Task: estimate the PBEsol result for cuprite Cu2O (-3% [111] uniaxial strain) (remark: without LO-TO splitting).
Answer: maximum zone-center phonon frequency (no LO-TO splitting) 665 cm-1
Experimentally, unstrained Cu2O (Pn-3m) has a highest zone-centre phonon of 79 meV (Γ4- (Γ15-) mode).

Q: What does PBE give for TiGeO4 (P-42_1m, No. 113) (cell parameters taken from SnGeO4) (remark: without LO-TO splitting)?
A: The maximum zone-center phonon frequency (no LO-TO splitting) is 684 cm-1.

Task: estimate the PBEsol result for wurtzite MgTe (remark: without LO-TO splitting).
Answer: maximum zone-center phonon frequency (no LO-TO splitting) 261 cm-1

Task: estimate the PET-OMAD-S (machine-learned potential) result for B2 VRu (Pm-3m, No. 221) (remark: without LO-TO splitting).
Answer: maximum zone-center phonon frequency (no LO-TO splitting) 162 cm-1

Q: What does PBEsol give for ordered CuSe0.5Te0.5 (P-6m2, No. 187) (+1.6% [0001] uniaxial strain) (remark: without LO-TO splitting)?
A: The maximum zone-center phonon frequency (no LO-TO splitting) is 178 cm-1.

Task: estimate the PBE result for B2 PdTi (Pm-3m) (remark: without LO-TO splitting).
Answer: maximum zone-center phonon frequency (no LO-TO splitting) 161 cm-1

Task: estimate the PBE result for NiSi (F-43m, No. 216) (under 12 GPa) (remark: without LO-TO splitting).
Answer: maximum zone-center phonon frequency (no LO-TO splitting) 428 cm-1
In experiments on NiSi (Pnma), the highest zone-centre phonon is 398 cm⁻¹ (film, Raman scattering at room temperature).

Task: estimate the rSCAN result for CaF2 (Fm-3m) (+1.5% uniaxial strain along [110]) (remark: without LO-TO splitting).
Answer: maximum zone-center phonon frequency (no LO-TO splitting) 332 cm-1
In experiments on unstrained CaF2 (fluorite, Fm-3m), the highest zone-centre phonon is 320 cm⁻¹ (Raman spectroscopy).

Q: What does EAM (force field) give for TaNi2 (I4/mmm) (+0.75% biaxial strain in the (100) plane) (remark: without LO-TO splitting)?
A: The maximum zone-center phonon frequency (no LO-TO splitting) is 251 cm-1.

Task: estimate the PBE+D3(BJ) result for epsilon-InSe (under biaxial strain of +3% in the (0001) plane) (remark: without LO-TO splitting).
Answer: maximum zone-center phonon frequency (no LO-TO splitting) 213 cm-1
In the lab, unstrained InSe (P-6m2) shows a highest zone-centre phonon of 226 cm⁻¹ (Raman scattering).

Q: What does GFN1-xTB (tight binding) give for NbWSe4 (P-6m2, No. 187) (under biaxial strain of -1.2% in the (0001) plane) (remark: without LO-TO splitting)?
A: The maximum zone-center phonon frequency (no LO-TO splitting) is 301 cm-1.

Q: What does PET-OMat-S (machine-learned potential) give for MgSiN2 (R3m, No. 160) (remark: without LO-TO splitting)?
A: The maximum zone-center phonon frequency (no LO-TO splitting) is 1019 cm-1.
When MgSiN2 (wurtzite-derived orthorhombic, Pna21) is measured, the highest zone-centre phonon is 1026 cm⁻¹ (powder, Raman).

Task: estimate the PET-OMAD-S+D3(BJ) (machine-learned potential) result for Sc3AlN4 (P4/mmm) (-2.4% uniaxial strain along [110]) (remark: without LO-TO splitting).
Answer: maximum zone-center phonon frequency (no LO-TO splitting) 763 cm-1

Task: estimate the MACE-MPA-0 (machine-learned potential) result for Mo2Ni (Fm-3m) (remark: without LO-TO splitting).
Answer: maximum zone-center phonon frequency (no LO-TO splitting) 136 cm-1

Task: estimate the PBEsol result for LiNO3 (R-3c, No. 167) (remark: without LO-TO splitting).
Answer: maximum zone-center phonon frequency (no LO-TO splitting) 1410 cm-1
Measurements on it find a highest zone-centre phonon of 1385 cm⁻¹ (single crystal, polarized Raman spectroscopy).

Task: estimate the PET-OMat-S (machine-learned potential) result for ScBi2FeO6 (R3, No. 146) (remark: not the ground state; without LO-TO splitting).
Answer: maximum zone-center phonon frequency (no LO-TO splitting) 633 cm-1